Simulation summary

crystal & symmetry & system & theory & calculated lowest direct band-gap energy E$_{dir}$ [eV] & measured \\
\hline
orthorhombic SnSi$_{3}$O$_{8}$ & Cmmm, #65 & on the lattice of GeSi3O8 & DFT (r2SCAN) & 5.497 & - \\
hexagonal KAcTe$_{2}$ & P6$_{3}$/mmc, #194 & - & DD-PBE0 & 3.238 & - \\
trigonal Ca$_{2}$MgTe$_{3}$ & P$\bar{3}$m1, #164 & - & GLLB-SC & 4.021 & - \\
triclinic Sc$_{2}$TeSe$_{3}$ & P1, #1 & -1.5% biaxial strain in the (010) plane & DFT (r2SCAN) & 0.668 & - \\
tetragonal SnSi$_{7}$ & P$\bar{4}$m2, #115 & +2.4% biaxial strain in the (001) plane, other dimensions held & hybrid DFT (HSE06) & 0.956 & - \\
hexagonal AuAgIn$_{2}$O$_{4}$ & P$\bar{6}$m2, #187 & at 4 GPa & HISS & 3.319 & - \\
trigonal CsSrInCl$_{6}$ & P312, #149 & - & optB88-vdW & 3.575 & - \\
orthorhombic LaTaO$_{4}$ & Cmc2$_{1}$, #36 & -1% uniaxial strain along [010] & AM05 & 3.366 & - \\
alpha-NaN$_{3}$ & - & - & GW (G₀W₀@r²SCAN) & 8.306 & - \\
monoclinic Y$_{2}$Ge$_{2}$O$_{7}$ & C2/m, #12 & - & hybrid DFT (HSE06) & 5.941 & - \\
tetragonal SrCu$_{2}$O$_{2}$ & I4$_{1}$/amd, #141 & -2% uniaxial strain along [001] & r²SCAN+D4 & 2.106 & SrCu2O2 (I41/amd): optical gap = 3.34 eV (at an unstated temperature, by spectroscopic ellipsometry, on a polycrystal) \\
monoclinic LiYCl$_{4}$ & C2/m, #12 & +2% uniaxial strain along [010], other dimensions held & r²SCAN+D3(BJ) & 4.387 & - \\
trigonal Sc$_{2}$InN$_{3}$ & P$\bar{3}$m1, #164 & - & GW (G₀W₀@r²SCAN) & 3.357 & - \\
SrSnS2 & Cm & on the lattice of SrSnSe2 & DFT (PBEsol) & 0.737 & - \\
tetragonal AgAlTe$_{2}$ & I$\bar{4}$2d, #122 & - & HLE16 & 1.886 & band gap = 2.27 eV (300 K, room-temperature measurement quoted from Tell et al.) \\
V4Co4SiGe3 & P-43m & at 16 GPa & GW (G₀W₀@PBEsol) & 1.440 & - \\
monoclinic Na$_{2}$CdSiSe$_{2}$Te$_{2}$ & C2, #5 & on the lattice of Ag2CdSiSe2Te2 & HISS+SOC & 2.345 & - \\
orthorhombic Cl$_{3}$F & Cmc2$_{1}$, #36 & - & DSH & 7.255 & - \\
orthorhombic Ga$_{2}$STe$_{2}$ & Imm2, #44 & - & M11 & 6.702 & - \\
tetragonal MgCu$_{2}$GeSe$_{4}$ & I$\bar{4}$2m, #121 & - & MVS & 1.043 & - \\
trigonal In$_{5}$GaP$_{5}$As & P3m1, #156 & +1% biaxial strain in the (11-20) plane & hybrid DFT (HSE06) & 0.793 & - \\
orthorhombic SnGe$_{2}$Si$_{5}$ & Pmm2, #25 & - & hybrid DFT (HSE06) & 0.920 & - \\
rubidium indium bismuth iodide Rb2InBiI6 & R3, No. 146 & pressurized to 4 GPa & DSH & 1.907 & - \\
Cs2Li2SnO4 & C2/m & on the lattice of Rb2Li2SnO4 & hybrid DFT (HSE06) & 4.948 & - \\